First-principles data

| crystal | symmetry | system | functional | result | experiment |
|---|---|---|---|---|---|
| Cl3La | P63/mmc, hexagonal | - | DFT (r2SCAN) | theoretical smallest valence-to-conduction band gap at the same k-point 3.595 eV | Cl3La (P63/m): band gap = 7.0 eV |
| CaP2Se3SrTe3 | P1, triclinic | - | M06-SX | theoretical smallest valence-to-conduction band gap at the same k-point 2.995 eV | - |
| Al2C6Cl10N2S4 | P-1, triclinic | - | HISS | theoretical smallest valence-to-conduction band gap at the same k-point 1.677 eV; directionally averaged hole effective mass (harmonic mean) 3.978 m₀ | - |
| C2N2S | Cmce, orthorhombic | - | HSE06+D3 | theoretical smallest valence-to-conduction band gap at the same k-point 5.196 eV; median energy of optical excitations 9.375 eV | - |
| C5Si4Sn | Cm, monoclinic | - | GFN1-xTB (tight binding) | theoretical smallest valence-to-conduction band gap at the same k-point 1.990 eV | - |
| SeSr4Te3 | Cmmm, orthorhombic | +2.4% [100] uniaxial strain | hybrid DFT (HSE06) | theoretical smallest valence-to-conduction band gap at the same k-point 2.416 eV; directionally averaged hole effective mass (harmonic mean) 0.395 m₀; energy relative to the unstrained structure 3.048 meV atom⁻¹; uniaxial stress (tension positive) 1.179 GPa | - |
| InS3Sc | P2/m, monoclinic | - | hybrid DFT (HSE06) | theoretical smallest valence-to-conduction band gap at the same k-point 1.716 eV; directionally averaged hole effective mass (harmonic mean) 1.278 m₀ | - |
| C2H18HgN2O12S2 | P-1, triclinic | at 1 GPa | evGW0@r2SCAN | theoretical smallest valence-to-conduction band gap at the same k-point 7.098 eV | - |
| AgCa2S4Sc | P2/m, monoclinic | - | hybrid DFT (HSE06) | theoretical smallest valence-to-conduction band gap at the same k-point 2.151 eV; directionally averaged hole effective mass (harmonic mean) 0.572 m₀ | - |
| Sr3MoO6 | C2/m | -0.75% uniaxial strain along [010] | evGW0@r2SCAN | theoretical smallest valence-to-conduction band gap at the same k-point 4.466 eV | - |
| As2S2Se | R-3m, rhombohedral | - | HSE06+D3(BJ) | theoretical smallest valence-to-conduction band gap at the same k-point 1.230 eV | - |
| Cs2CuIrCl6 | Fm-3m | - | r2SCAN0 | theoretical smallest valence-to-conduction band gap at the same k-point 3.120 eV | - |
| C3H7NO2Te | P212121, orthorhombic | - | HSE12s | theoretical smallest valence-to-conduction band gap at the same k-point 4.469 eV | - |
| CdLa2O6Pt | R-3, rhombohedral | +2.4% [1-100] uniaxial strain | GW (G0W0 from r2SCAN) | theoretical smallest valence-to-conduction band gap at the same k-point 3.367 eV | - |
| C16H10ZnN4S4 | C2, monoclinic | +2% biaxial strain in (010), no Poisson relaxation | r2SCAN+D3(BJ)-ATM | theoretical smallest valence-to-conduction band gap at the same k-point 3.038 eV | - |
| C2H8ClN5O | P-1, triclinic | at 6 GPa | B3PW91 | theoretical smallest valence-to-conduction band gap at the same k-point 6.027 eV | - |
| C6H4BBrO2 | C2/c, monoclinic | -0.75% (001) biaxial strain | DD-r2SCANH | theoretical smallest valence-to-conduction band gap at the same k-point 6.507 eV | - |
| AlSe | P63mc, hexagonal | - | GW (G0W0 from r2SCAN) | theoretical smallest valence-to-conduction band gap at the same k-point 3.471 eV | - |
| Mg3Se2Sn3Te4 | C2/m, monoclinic | +3% [001] uniaxial strain, lateral dimensions fixed | hybrid DFT (HSE06) | theoretical smallest valence-to-conduction band gap at the same k-point 0.869 eV | - |
| HNbSSe | R3m, rhombohedral | -4.5% [11-20] uniaxial strain, lateral dimensions fixed | HSE06+D3 | theoretical smallest valence-to-conduction band gap at the same k-point 3.000 eV; directionally averaged hole effective mass (harmonic mean) 0.654 m₀; energy relative to the unstrained structure 26.32 meV atom⁻¹; uniaxial stress (tension positive) -12.48 GPa | - |
| GeSe2 | I-42d | - | TASK | theoretical smallest valence-to-conduction band gap at the same k-point 2.861 eV | GeSe2 (P21/c): band gap = 2.5 eV (crystalline) |
| Se2TeZn3 | I-4m2, tetragonal | +2% [100] uniaxial strain | hybrid DFT (HSE06) | theoretical smallest valence-to-conduction band gap at the same k-point 1.958 eV; median energy of optical excitations 6.122 eV; energy relative to the unstrained structure 2.121 meV atom⁻¹; uniaxial stress (tension positive) 1.440 GPa | - |
| MoS4Sn | - | isolated sheet, under an in-plane biaxial strain of +3.2% | HSE12s | theoretical smallest valence-to-conduction band gap at the same k-point 0.385 eV | - |
| O4PbPt | P2/m, monoclinic | lattice fixed to that of SnPtO4 | QSGW | theoretical smallest valence-to-conduction band gap at the same k-point 2.474 eV | - |
| Cs4CuRbSb2 | R-3m, rhombohedral | +2% [1-100] uniaxial strain, lateral dimensions fixed | hybrid DFT (HSE06) | theoretical smallest valence-to-conduction band gap at the same k-point 1.424 eV; energy relative to the unstrained structure 1.169 meV atom⁻¹; uniaxial stress (tension positive) 0.405 GPa | - |
| AlGaIn6N8 | P3m1, trigonal | +2.4% biaxial strain in (0001), no Poisson relaxation | HSE06@PBE | theoretical smallest valence-to-conduction band gap at the same k-point 1.053 eV | - |
| CdO2Sn | Pmm2, orthorhombic | - | HISS | theoretical smallest valence-to-conduction band gap at the same k-point 1.501 eV; directionally averaged hole effective mass (harmonic mean) 0.514 m₀ | - |
| C5N4 | R3c, rhombohedral | +3% biaxial strain in (11-20), no Poisson relaxation | HSE12 | theoretical smallest valence-to-conduction band gap at the same k-point 8.223 eV; median energy of optical excitations 10.81 eV | - |
| P2SnZn | Aem2, orthorhombic | - | GW (G0W0 from PBEsol) | theoretical smallest valence-to-conduction band gap at the same k-point 1.059 eV | P2SnZn (chalcopyrite, I-42d): band gap = 1.45 eV |
| TeZn | P6422, hexagonal | at 6 GPa | TPSSh | theoretical smallest valence-to-conduction band gap at the same k-point 1.641 eV | TeZn (F-43m) at ambient pressure: band gap = 2.3 eV (bulk) |
| AsCs2F6Rb | Fm-3m, cubic | - | hybrid DFT (HSE06) | theoretical smallest valence-to-conduction band gap at the same k-point 5.863 eV; median energy of optical excitations 14.08 eV | - |
| Al4As4InSb | I-4m2, tetragonal | - | hybrid DFT (HSE06) | theoretical smallest valence-to-conduction band gap at the same k-point 1.623 eV | - |